Computed values

Q: What does r²SCAN-L give for Zn3Al2 (I4/mmm)?
A: The computed energy gap is 0.0 eV.

Q: What does HLE17 give for Ga5AlAs4Bi2 (P3m1) (on the lattice of Ga5AlAs4Sb2)?
A: The computed energy gap is 0.0 eV.

Q: What does hybrid DFT (HSE06) give for BaZrN₂ (P4/nmm, tetragonal)?
A: The computed energy gap is 2.1 eV.
Experimentally, BaZrN2 (P4/nmm) has a band gap of 1.97 eV (polycrystal, optical absorption edge).

Q: What does r²SCAN0 give for NaTlSe₂ (R3m, rhombohedral)?
A: The computed energy gap is 1.5 eV.

Task: estimate the r²SCAN-L result for MgSiAs2 (Pna21).
Answer: computed energy gap 1.7 eV
Experiment gives MgSiAs2 (I-42d) a band gap of 1.83 eV.

Q: What does B3PW91 give for ScWN₃ (P2₁/m, monoclinic)?
A: The computed energy gap is 2.4 eV.

Q: What does DFT (r2SCAN) give for MgHg₄STe₄ (Imm2, orthorhombic) (-2% uniaxial strain along [001])?
A: The computed energy gap is 0.0 eV.

Q: What does DFT (r2SCAN) give for AuBiIn (F-43m, cubic)?
A: The computed energy gap is 0.0 eV.

Task: estimate the GW (G₀W₀@r²SCAN) result for Au₂GeS₃ (Cc, monoclinic).
Answer: computed energy gap 0.9 eV

Q: What does DFT (LDA) give for Cd₃GeI₈ (R-3m, rhombohedral) (+1% biaxial strain in the (0001) plane)?
A: The computed energy gap is 1.4 eV.

Q: What does BLYP give for Zn₈S₃SeTe₄ (P3m1, trigonal)?
A: The computed energy gap is 0.3 eV.

Q: What does DD-RSH-CAM give for AgSc₂AsSe₂ (I-4m2, tetragonal)?
A: The computed energy gap is 2.4 eV.

Task: estimate the DFT-PBEsol result for Zr₃Nb₃Ir₂ (R32, rhombohedral).
Answer: computed energy gap 0.0 eV

Task: estimate the hybrid DFT (HSE06) result for KB₃S₅ (P1, triclinic) (-2.4% uniaxial strain along [010]).
Answer: computed energy gap 3.5 eV

Task: estimate the DD-r²SCANH result for InAlP₂ (P3m1, trigonal) (at 2 GPa).
Answer: computed energy gap 2.3 eV
Experimentally, In0.5Al0.5P (zincblende random alloy, F-43m) has a smallest direct gap of 2.6 eV (film, low-temperature optical absorption).

Q: What does M06-SX give for Sr2MgCrO6 (I4/m)?
A: The computed energy gap is 1.7 eV.